With DFT-PBEsol, we obtain for VRuFe2 (P4/mmm) a cell volume per atom of 12 A^3/atom.
With PET-OMAD-S (machine-learned potential), we obtain for AuGaS2 (I-42d) a cell volume per atom of 21 A^3/atom.
With DFT-PBEsol, we obtain for Pb2ErNbO6 (Fm-3m) a cell volume per atom of 14 A^3/atom.
Calculations on PdB (I41/amd) with MACE-MPA-0 (machine-learned potential) yield a cell volume per atom of 11 A^3/atom.
Calculations on Nb2Ru (P-3m1) with DFT-r2SCAN yield a cell volume per atom of 16 A^3/atom.
With DFT-r2SCAN, we obtain for CsGeO6Cl (P312) (+1.6% uniaxial strain along [11-20]) a cell volume per atom of 15 A^3/atom.
Calculations on PbB2ZrO6 (R-3) (at 8 GPa) with DFT-r2SCAN yield a cell volume per atom of 12 A^3/atom.
Calculations on hexachlorobenzene (C6Cl6) with rVV10 yield a cell volume per atom of 18 A^3/atom.
Calculations on RuCu2Al3 (P-3m1) with LAK yield a cell volume per atom of 13 A^3/atom.
Calculations on Y3AgCd2 (P-3m1) with DFT-r2SCAN yield a cell volume per atom of 25 A^3/atom.
Calculations on C3H6Cl6Si3 (P-1) (at 2 GPa) with PET-OMat-S+D3(BJ) (machine-learned potential) yield a cell volume per atom of 15 A^3/atom. In the lab, C3H6Cl6Si3 (P-1) at ambient pressure shows a volume of 17.37 Å³/atom (293 K, diffraction).
Calculations on Ti3Sn (Pm-3m) (+1.2% biaxial strain in the (110) plane) with DFT-PBEsol yield a cell volume per atom of 18 A^3/atom.
Calculations on CoNiCu3 (Fmm2) (I4mm order) with DFT-PBEsol yield a cell volume per atom of 11 A^3/atom.
Calculations on Mg2PbCl6 (P-31m) with DFT-HSE06 yield a cell volume per atom of 25 A^3/atom.
With rev-vdW-DF2, we obtain for Sn2CdO3 (P2_1/m) (remark: doubtful: two programs disagree under rev-vdW-DF2) a cell volume per atom of 18 A^3/atom.
Calculations on Sn2GePb (I-42d) (-0.75% uniaxial strain along [001]) with SevenNet-0 (machine-learned potential) yield a cell volume per atom of 36 A^3/atom.